HSE06 hybrid DFT gives K2Mg(CO3)2 (R-3m) a lattice constant a of 5.153 Å and a lattice constant c of 17.621 Å. Measurements on K2Mg(CO3)2 (R-3m) find a = 5.154, c = 17.288 Å (single crystal, synchrotron single-crystal XRD).